## Ba4SiBr4 (C2/m)
PET-MAD-S 1.6 (machine-learned potential) results
G_VRH: 7.23 GPa
polycrystalline Young's modulus (Hill): 18.70 GPa
Voigt-Reuss-Hill Poisson ratio ν_VRH: 0.294
polycrystalline longitudinal sound velocity: 2.561 km/s
shear sound speed (polycrystalline): 1.384 km/s
θD^el: 130.4 K

## Co2Ge (dicobalt germanide) (P-62m)
DFT (PBEsol) results
density of states N(E) averaged over approximately EF ± 0.2 eV: 1.392 states/eV per atom
spin polarization near EF: -66.05 %
highest spin magnetic moment among all atomic sites: 1.038 Bohr magnetons

## Al2O3 (alumina) (Pbcn)
DFT (PBEsol) results
CBM effective mass: 0.36 m_0

## Mg2V2O7 (magnesium pyrovanadate) (P-1), under uniaxial strain of -0.5% in the [010] direction
DFT (PBEsol) results
volume: 12 A^3/atom
expt.: unstrained Mg2V2O7 (P-1): volume 12.13 Å³/atom (diffraction)

## La5Ag4Cd (P4/mmm)
PET-OMAD-S (machine-learned potential) results
stiffness matrix element C11: 50.04 GPa
stiffness matrix element C12: 50.32 GPa
stiffness matrix element C13: 51.97 GPa
stiffness matrix element C33: 60.90 GPa
stiffness matrix element C44: 20.34 GPa

## Cd2AlO4 (cadmium aluminum oxide) (I4/mmm)
vdW-DF results
remark: doubtful: it includes the strain energy of another functional's geometry
ΔHf: -1.6 eV atom⁻¹

## intermetallic LaFeCuAl5 (Imm2)
r2SCAN meta-GGA results
maximum first-shell La–neighbour separation r_max: 3.604 Å

## intermetallic PtPdAgIn (Pmmm)
r2SCAN meta-GGA results
calculated E_gap: 0.0 eV

## B2 TiRu (Pm-3m), +1.5% uniaxial strain along [111]
AM05 results
density of states N(E) averaged over approximately EF ± 0.2 eV: 0.248 states/eV per atom
average band velocity magnitude at EF: 7.328 10⁵ m/s
E_strained − E_unstrained: 2.330 meV per atom
tension-positive uniaxial stress: 3.530 GPa

## HfW2S8 (P-3m1)
vdW-DF2 results
remark: without LO-TO splitting
highest-frequency Γ mode without LO–TO splitting: 496 cm-1

## intermetallic Nb4W2CoCu (R-3m)
r2SCAN meta-GGA results
lattice parameter a: 4.490 Å
c lattice constant: 22.02 Å
ρ: 11.17 g/cm^3
⟨dNN⟩: 2.731 Å

## Te7O6F30 (R-3)
rVV10 results
volume: 14 A^3/atom

## intermetallic PtCo2Pd (P3m1)
HSE06 hybrid DFT results
net spin moment: 1.1 Bohr magnetons per atom

## Ti2NbSiGe5 (C2), at 2 GPa
r2SCAN+rVV10 results
density of states N(E) averaged over approximately EF ± 0.2 eV: 0.305 states/eV per atom

## Ba2Ag4InSn3 (P-4m2)
HSE03 results
density of states N(E) averaged over approximately EF ± 0.2 eV: 0.435 states/eV per atom

## Zn4SeTe2S (Cm), under uniaxial strain of +0.8% in the [001] direction
HSE06 hybrid DFT results
calculated smallest direct gap: 1.799 eV
harmonic mean of the directional hole effective masses: 0.345 m_0
E_strained − E_unstrained: 0.309 meV per atom
tension-positive uniaxial stress: 0.565 GPa